Simulation summary

formula & symmetry & case & functional & remark & result & lab value \\
\hline
cubic perovskite potassium niobium oxide & - & - & GW (G0W0 from PBE) & - & computed smallest direct gap 2.985 eV & - \\
F$_{3}$La$_{2}$Lu$_{2}$N$_{3}$ & Pm & - & PBEsol & - & volume 15.4 Å³/atom & - \\
GeN$_{4}$Si$_{2}$ & P2$_{1}$/m & - & PET-OMat-S (machine-learned potential) & - & formation energy -0.80 eV/atom & - \\
α-gallium(III) nitride & - & -0.5% (0001) biaxial strain & PBEsol & - & lowest optical phonon at the zone centre (negative if imaginary) 136.7 cm⁻¹; mean electronic relative permittivity 5.810; long-wavelength refractive index (mean over directions) 2.410 & unstrained GaN (P63mc): electronic permittivity 5.5, refractive index 2.5 (298 K) \\
C$_{3}$Ta$_{2}$Ti & I4/mmm & - & PET-OMat-S (machine-learned potential) & - & formation energy -0.77 eV/atom & - \\
ordered In$_{0.5}$Ga$_{0.5}$P & P3m1 & - & PBEsol & - & lattice constant a 3.984 Å; lattice constant c 6.590 Å; density 4.518 g/cm³; mean distance to the nearest neighbour 2.405 Å; shortest distance from In to its first shell of neighbours 2.491 Å; longest distance from In to its first shell of neighbours 2.542 Å & - \\
TaAs & I41md & +0.5% biaxial strain in the (001) plane & PBEsol & without LO-TO splitting & highest zone-center phonon frequency 257 cm-1 & unstrained TaAs (non-centrosymmetric body-centred tetragonal, I41md): highest zone-centre phonon 260.9 cm⁻¹ (single crystal, 300 K, polarized Raman scattering) \\
HfN$_{5}$Nb$_{2}$Ta$_{2}$ & R3m & - & PBE & doubtful & density of states within about 0.2 eV of the Fermi level 0.449 states/eV per atom & - \\
CdIn$_{4}$O$_{8}$Zn & F$\bar{4}$3m & -1% (110) biaxial strain & PBEsol & - & energy relative to the unstrained cell 2.128 meV/atom; mean in-plane stress, positive in tension -2.232 GPa & - \\
In$_{3}$P$_{2}$Sb & P3m1 & - & PBE & doubtful & shear modulus (Hill average) 21.18 GPa; Young's modulus (Hill average) 55.50 GPa; elastic constant C11 77.66 GPa; elastic constant C12 39.43 GPa; elastic constant C13 26.65 GPa; elastic constant C33 97.64 GPa & - \\
Ga3AlSb4 & Pmm2 & - & r2SCAN & doubtful & mean electron effective mass 0.04 m_e & - \\
HfS$_{7}$SeSn$_{3}$ & Pm & - & optB88-vdW & - & volume 23.9 Å³/atom & - \\
Cs2CaF4 & I4/mmm & - & PBEsol & - & computed smallest direct gap 6.348 eV & - \\
ordered Sn$_{0.5}$Ge$_{0.5}$O$_{2}$ & P2$_{1}$/c & +1.5% (100) biaxial strain & rigid-ion Morse (force field) & - & energy relative to the unstrained cell 6.506 meV/atom; mean in-plane stress, positive in tension 6.382 GPa & - \\
NiPt$_{3}$Si$_{4}$ & Pmc2$_{1}$ & -0.75% (001) biaxial strain & PBE & doubtful & energy relative to the unstrained cell 1.342 meV/atom & - \\
As$_{2}$CoMnSr & I$\bar{4}$m2 & -0.8% (001) biaxial strain & PBEsol & doubtful & volume 17.9 Å³/atom & - \\
rock-salt rubidium hydride & Fm$\bar{3}$m & - & PBEsol & - & volume 26.0 Å³/atom & volume 27.50 Å³/atom (diffraction) \\
S (sulphur) & P3$_{2}$21 & uniaxial [1$\bar{1}$00] strain of -3% & PET-MAD-S 1.6+D3(BJ) (machine-learned potential) & - & energy relative to the unstrained cell 0.220 meV/atom; uniaxial stress, positive in tension -0.132 GPa & - \\
HfGeSi4N8 & I-4 & - & PBE & - & computed band gap 2.30 eV & - \\
CaMn$_{2}$Sb$_{2}$ & P$\bar{3}$m1 & -0.8% (0001) biaxial strain & BLYP & - & net magnetic moment 0.00 μB/atom & - \\
ZnSiN$_{2}$ (zinc silicon nitride) & R3m & -0.8% (0001) biaxial strain & PET-MAD-S 1.6+D3(BJ) (machine-learned potential) & - & energy relative to the unstrained cell 1.766 meV/atom; mean in-plane stress, positive in tension -3.457 GPa & - \\
wurtzite boron nitride & - & - & PBEsol & - & elastic constant C33 1052 GPa; elastic constant C44 333.0 GPa; Poisson's ratio (Hill average) 0.123; Vickers hardness (empirical estimate) 58.82 GPa; longitudinal speed of sound in a polycrystal 16.09 km/s; transverse speed of sound in a polycrystal 10.55 km/s & Knoop hardness 3400 kgf/mm² (wurtzite), longitudinal speed of sound 16000 m/s (wurtzite, orientational average, inelastic X-ray scattering), transverse speed of sound 11450 m/s (wurtzite, orientational average, inelastic X-ray scattering); BN (F-43m): Poisson's ratio 0.12 (single crystal, dense-aggregate value from single-crystal elastic constants) \\
In$_{2}$N$_{4}$ScY & Cm & - & PBE & - & hole mass (harmonic mean over directions) 0.571 m_e & - \\
Ir$_{2}$PdPt$_{3}$Si$_{3}$ & Amm2 & - & r2SCAN & doubtful: it includes the strain energy of another functional's geometry & formation energy -0.50 eV/atom & - \\
ZrVCN & P4/mmm & on the lattice of ZrNbCN & PBEsol & - & transverse speed of sound in a polycrystal 4.858 km/s; elastic Debye temperature 707.8 K & - \\
LaLiO$_{7}$V$_{2}$ & I$\bar{4}$m2 & uniaxial ε_[110] = +3%, ε$_{⊥}$ = 0 & r2SCAN & - & mean electron effective mass 0.50 m_e & - \\
CoRu$_{2}$W & P4/mmm & - & PBEsol & - & elastic Debye temperature 493.6 K & - \\
AlGaInO$_{6}$Sc & R3 & uniaxial [0001] strain of +1% & PBEsol & - & volume 10.7 Å³/atom & - \\
Pt$_{5}$Y & P6/mmm & - & PBEsol & - & density of states within about 0.2 eV of the Fermi level 0.720 states/eV per atom & - \\
MnTi$_{3}$ & Pm$\bar{3}$m & - & AM05 & - & density of states within about 0.2 eV of the Fermi level 1.700 states/eV per atom; mean Fermi velocity 2.810 10⁵ m/s; spin polarisation near the Fermi level 0.34 %; largest spin moment on one atom 2.195 μB & - \\
Hf$_{3}$S$_{4}$Se$_{2}$ & Cm & -0.5% (010) biaxial strain & PBE+D3(BJ) & doubtful & mean electron effective mass 0.50 m_e & - \\
CoRh & P3m1 & on the lattice of CoFe & r2SCAN+rVV10 & - & computed band gap 0.00 eV & - \\